Simulation summary

Sn3Ge7 (R3m) was studied in GFN1-xTB (tight binding), where its C44 equals 23.38 GPa, its Poisson's ratio (Voigt–Reuss–Hill average) equals 0.335, its empirically estimated Vickers hardness equals 3.640 GPa, its speed of sound (longitudinal, polycrystalline) equals 4.240 km/s, its transverse acoustic velocity vT in polycrystalline form equals 2.114 km/s and its θD from the mean sound velocity equals 236.5 K.

Within PBEsol, trigonal MoWC2 (P3m1, No. 156) is found to have a theoretical density of 10.26 g/cc, a nearest-neighbor distance averaged over all atoms of 1.968 Å, a cell length a of 3.093 Å, a lattice parameter c of 5.934 Å and an average nearest-neighbor distance at the 4-coordinate Mo site of 2.023 Å.

Within PBE+D3(BJ), AlN (P63/mmc) is found to have an average volume per atom of 8.4 Å^3/atom. In the lab, AlN (P63mc) shows a volume of 10.43 Å³/atom (diffraction).

Within PBE, orthorhombic IrPtGe2 (Pmc21, No. 26) (-3.6% biaxial strain parallel to (010), zero out-of-plane strain) is found to have a calculated bandgap of 0.00 eV.